## HfOS (P213)
GGA-PBE results
density: 8.146 g/cm³
mean distance to the nearest neighbour: 2.244 Å
lattice constant a: 5.695 Å
mean distance from the Hf site to its 3 nearest neighbours: 2.080 Å
lab value: a = 5.682 Å (single crystal, X-ray diffraction)

## IrCo7Si4 (Pmm2)
WC results
net moment: 0.07 μB/atom

## SnGeO₂ (P4/nmm), +1.5% biaxial strain in the (001) plane
vdW-DF-cx results
lowest optical phonon at the zone centre (negative if imaginary): 44.99 cm⁻¹

## In₃AlO₆ (R32)
GGA-PBEsol results
remark: doubtful
hole mass (harmonic mean over directions): 3.266 m_e

## Ge5Si9 (R3m), +1.5% uniaxial strain along [0001], other dimensions held
Tersoff (force field) results
energy relative to the unstrained cell: 2.596 meV/atom
uniaxial stress, positive in tension: 2.626 GPa

## Ta₂NbC₃ (P3̄m1), at 6 GPa
GGA-PBE results
change in volume: -1.812 %

## SnSi3O8 (Immm)
GGA-PBEsol results
remark: without LO-TO splitting
top optical phonon: 912 cm-1

## W₂S₃Se (P3m1), +2.4% biaxial strain in the (0001) plane
GFN1-xTB (tight binding) results
volume: 18.1 Å³/atom